compound  symmetry  case  method  volume [Å³ per atom]  observed
Ge₂H₄O₂SSe  Pc, no. 7  under 1 GPa  rVV10  14.1  -
MgCu2WN4  I-42m  -3% uniaxial strain along [100]  r2SCAN  11.9  -
foordite Nb₂SnO₆  -  -  PET-MAD-S 1.6 (machine-learned potential)  13.0  volume = 12.87 Å³/atom (diffraction)
zinc-blende InP  F-43m  -  Vashishta (force field)  25.3  volume = 25.41 Å³/atom (diffraction)